First-principles data

- Eu in P63/mmc: GGA-PBEsol volume 38.1 Å³ per atom [lab value: Eu (Im-3m): volume 47.13 Å³/atom (5 K, diffraction)]
- TiNbCN in I41md: SevenNet-0 (machine-learned potential) volume 10.6 Å³ per atom
- Li2IrBr6 in P-31m: rVV10 volume 24.9 Å³ per atom
- Ga$_{3}$AlN$_{4}$ in R3m, No. 160: HSE volume 11.1 Å³ per atom
- Rh2Sn3 in P63/mmc: GGA-PBEsol volume 20.1 Å³ per atom
- CoPtSi in P4/nmm, No. 129: r²SCAN volume 12.6 Å³ per atom
- YLuS$_{2}$Te in C2, No. 5: r²SCAN volume 29.3 Å³ per atom
- A15 trivanadium silicide in Pm$\bar{3}$n, No. 223: HSE12s volume 12.6 Å³ per atom [lab value: volume 13.15 Å³/atom (diffraction)]
- Ti2NbWCu2 in P4mm, tetragonal: BEEF-vdW volume 15.4 Å³ per atom
- Fr$_{2}$Ni$_{3}$Te$_{4}$ in Fmmm, No. 69: r²SCAN+rVV10 volume 31.5 Å³ per atom
- Mn$_{6}$GeSn in Pm$\bar{3}$, No. 200: GGA-PBEsol volume 12.1 Å³ per atom
- La$_{2}$Ir$_{2}$Ga$_{3}$ in C2/m, No. 12: GGA-PBEsol volume 20.0 Å³ per atom
- SnZnS$_{2}$ in P6$_{3}$mc, No. 186: r²SCAN+rVV10 volume 23.3 Å³ per atom
- Fe2CoNi in Pmmm: PET-OMat-S (machine-learned potential) volume 11.3 Å³ per atom
- Ti$_{6}$Ga$_{2}$C in Fm$\bar{3}$m, No. 225: mBEEF (remark: doubtful) volume 15.1 Å³ per atom
- Zr2Rh2Au in P4/mbm: r²SCAN volume 17.9 Å³ per atom